Simulation summary

| crystal | symmetry | system | theory | result | measured |
|---|---|---|---|---|---|
| TiMoN | P3m1 | neutral V(Ti) center, 27-atom supercell, referenced to the pure elements | PBEsol | formation energy 3.97 eV | - |
| HfNiAl | P-62m | - | PET-OMat-S (machine-learned potential) | volume 15.6 Å³/atom | - |
| Cd3ZnS2Te2 | Cmm2 | - | PBE | electron effective mass 0.08 m_e | - |
| BeZnSTe | Cm | - | PET-OMat-S (machine-learned potential) | bulk modulus 60 GPa | - |
| PbO | P4/nmm | ultrathin sheet, 1-layer-thick film | HSE06@PBE | calculated band gap 3.55 eV | bulk PbO (litharge (α, tetragonal), P4/nmm): band gap 1.9 eV |
| CuCrS2 | R3m | - | PBEsol | lattice constant a 3.462 Å; lattice constant c 18.12 Å; density 4.757 g/cm³; mean distance to the nearest neighbour 2.259 Å; shortest distance between two atoms 2.179 Å | a = 3.48, c = 18.68 Å (layered rhombohedral R3m, powder XRD) |
| epsilon-Ag3Sn | Pmmn | - | PBE | lattice constant a 4.898 Å; lattice constant b 6.059 Å; lattice constant c 5.234 Å; density 9.457 g/cm³; mean distance to the nearest neighbour 2.981 Å; shortest distance between two atoms 2.973 Å | a = 4.78, b = 5.968, c = 5.184 Å (diffraction, on the paper's own axes), density 9.93 g/cm³ (Cu3Ti type (oP8)) |
| chalcopyrite CuAlSe2 | - | (110)-oriented surface, 7.9 Å slab | PBEsol | calculated band gap 1.34 eV | bulk CuAlSe2 (I-42d): band gap 2.67 eV (direct) |
| B2 KCl | - | (110)-oriented surface, 10.9 Å slab | PBE+D4 | ionization potential 5.44 eV | KCl (phase not stated): ionisation energy 8.6 eV (valence band below vacuum level, electron absorption) |
| TaNbO5 | Pmm2 | - | PBEsol | calculated widest gap near the Fermi level 1.722 eV; calculated gap between filled and empty levels 1.722 eV | - |
| MgZnF4 | Cmmm | neutral V(Zn) center, 24-atom simulation cell, -2% equibiaxial strain parallel to (001), a {001} plane of the underlying tetragonal lattice | PBE | mean outward shift of the defect site's first shell of neighbours 0.122 Å; largest shift of a host atom 0.182 Å | - |
| Pd2Zn | Pnma | (010) surface, 8.4 Å film | PET-OMat-S (machine-learned potential) | surface energy 1.28 J/m2 | - |
| RbAgB2F8 | Amm2 | - | PBEsol | electron effective mass 0.89 m_e | - |
| Cu3Au5 | I4/mmm | neutral V(Cu) center (next to 10 Au and 2 Cu), cell size N_atoms = 32 | PW91 | density of states within about 0.4 eV of the Fermi level 0.271 states/eV per atom | - |
| PtSn2 | - | (111) thin film, around 11 angstroms thick, outermost tin swapped out for indium | PBE | work function 4.13 eV | - |
| half-Heusler TiNiSi | - | - | PBE | formation energy -0.75 eV/atom | - |